Simulation summary

1. dinickel boride (I4/mcm), substitutional Sb impurity at the Ni site (SbNi), 1-in-16 replacement: r2SCAN meta-GGA lattice constant a 5.014 Å, lattice constant c 4.286 Å, mean distance from the doped site to its 15 nearest neighbours 2.559 Å, change in volume per atom 5.303 %
2. Ir2RhS8 (P-1): PET-MAD-S 1.6 (machine-learned potential) shear modulus (Hill average) 72.94 GPa, Young's modulus (Hill average) 178.2 GPa, highest zone-centre vibration of the computed cell 426.8 cm⁻¹, energy of mixing from Ir3S8 and Rh3S8 in the R-3 structure 4.137 meV/atom, Poisson's ratio (Hill average) 0.221, longitudinal speed of sound in a polycrystal 5.509 km/s
3. Y2AuSi2 (P4/mbm): PET-OMAD-S (machine-learned potential) energy of formation -0.89 eV/atom
4. TiV3 (100) surface (P4/nmm), film 8.9 angstroms in thickness: HSE06 hybrid DFT calculated band gap 0.00 eV
5. ordered Ga2Se1.5Te1.5 (010) surface (Cm), film 8.1 angstroms in thickness: DFT (PBEsol) ionization energy 5.38 eV
6. LaPdIn4 (P21/m), Cd substituting for In (6-fold site), 1 in 16: r2SCAN meta-GGA lattice constant a 4.601 Å, lattice constant b 7.330 Å, lattice constant c 8.845 Å, mean distance from the doped site to its 6 nearest neighbours 3.122 Å, change in volume per atom -0.370 %
7. SrPdP (P213): r2SCAN meta-GGA energy of formation -1.11 eV/atom
8. YNiAl3 (001) surface (Pnma), film 21.1 angstroms in thickness: DFT (PBEsol) density of states within about 0.2 eV of the Fermi level 0.435 states/eV per atom
9. W2Mo, slab model of the (101) surface, thickness ≈ 12 Å, indexed as {310} in the underlying cubic cell: DFT (PBEsol) work function 4.18 eV
10. NaMnSi2O6 clinopyroxene: r2SCAN meta-GGA volume 10.6 Å³/atom; vs expt.: volume = 10.60 Å³/atom (diffraction)
11. BaRh6Ge4 (P-6m2), neutral interstitial B atom (B_i), 33-atom supercell, referenced to the pure elements: HSE06 hybrid DFT (remark: doubtful: it includes the strain energy of another functional's geometry) defect formation energy 0.64 eV
12. MnIn2GeO6 (R3), neutral In-on-Mn antisite, 40-atom cell, from the pure elements: DFT (PBEsol) defect formation energy 0.31 eV
13. ordered Sr0.25Ca0.75Mg (P4/mmm), substitutional Zr impurity at the Ca site (ZrCa) (site 1 of 3), Zr doping level: 8.33%: DFT (PBEsol) density of states within about 0.4 eV of the Fermi level 0.875 states/eV per atom
14. ordered ScP0.5As0.5 (11-20) surface (R-3m), film 3.8 angstroms in thickness: HISS calculated band gap 1.77 eV
15. LiUN2 (001) surface (I4_1/amd), film 13.8 angstroms in thickness: PET-OMat-S (machine-learned potential) surface energy 0.66 J/m2
16. Hf2TaS3Te3, substitutional Bi impurity at the Te site (BiTe) (site 2 of 3) in a sheet, 1-in-9 replacement: HSE06 hybrid DFT (remark: doubtful) work function 4.52 eV